{"compound": "monoclinic AgCrF5", "space_group": "P21/c", "method": "PBE+U", "largest local magnetic moment (spin contribution) [μ_B]": 2.830}
{"compound": "orthorhombic chromium(III) vanadate", "space_group": "Cmcm", "system": "-1% strain applied along the [001] axis", "method": "HSE06", "largest local magnetic moment (spin contribution) [μ_B]": 2.854, "experiment": "unstrained CrVO4 (CrVO4 type, Cmcm): ordered moment 2.1 μB (for Cr, neutron diffraction)"}
{"compound": "hexagonal BGd3O9W", "space_group": "P63", "method": "PBE+U", "largest local magnetic moment (spin contribution) [μ_B]": 6.840, "experiment": "ordered moment 7 μB (for Gd, 0.4 K, SQUID magnetometry)"}
{"compound": "cubic Cr4Ge6Ir7", "space_group": "Im-3m", "method": "PBE", "largest local magnetic moment (spin contribution) [μ_B]": 3.180}
{"compound": "monoclinic Ca2CoFeO5", "space_group": "Cc", "method": "PBE+U", "largest local magnetic moment (spin contribution) [μ_B]": 4.150}
{"compound": "orthorhombic B2Fe2MnO6", "space_group": "Pnnm", "method": "r²SCAN", "largest local magnetic moment (spin contribution) [μ_B]": 4.530}
{"compound": "La2MnAlO6", "space_group": "P4/mmm", "system": "at 4 GPa", "method": "PBE", "largest local magnetic moment (spin contribution) [μ_B]": 2.800}
{"compound": "rhombohedral Al3Eu2Zn", "space_group": "R-3m", "method": "SCAN", "largest local magnetic moment (spin contribution) [μ_B]": 6.627}